Computed values

When Han purple (BaCuSi₂O₆) (#139) is calculated with r2SCAN+U, the calculated bandgap is 2.61 eV.

When K₄Pd₃S₂ (#164) is calculated with HSE06, the calculated bandgap is 0.34 eV.

When KBa₇Bi₃Te₃ (#146) is calculated with HSE06, the calculated bandgap is 1.59 eV.

When B2AsP (Pmc21) is calculated with r2SCAN+rVV10, the calculated bandgap is 0.97 eV.

We ran r2SCAN+rVV10 on CuInGeS₄ (#82) and found that its calculated bandgap is 1.49 eV.

When rhombohedral zinc germanate is calculated with an optimally tuned hybrid with spin-orbit coupling, the calculated bandgap is 5.28 eV. Experimentally, Zn2GeO4 (R-3) has a band gap of 4.4 eV (powder, diffuse reflectance).

We ran HSE06 on AgCuGa₂O₄ (#187) and found that its calculated bandgap is 1.63 eV.

When Li2BeGeS4 (Pmn21) is calculated with HSEsol, the calculated bandgap is 3.04 eV.